Compound; Symmetry; Case; Functional; Result; measured
SnSi7C8; P3m1; +4.5% shear strain between [11-20] and [0001]; PW91; calculated E_gap 0.71 eV; -
L12 Pt3Sn; Pm-3m; at 2 GPa; r2SCAN; volume 16.2 A^3/atom; Pt3Sn (Pm-3m) at ambient pressure: volume = 16.00 Å³/atom (diffraction)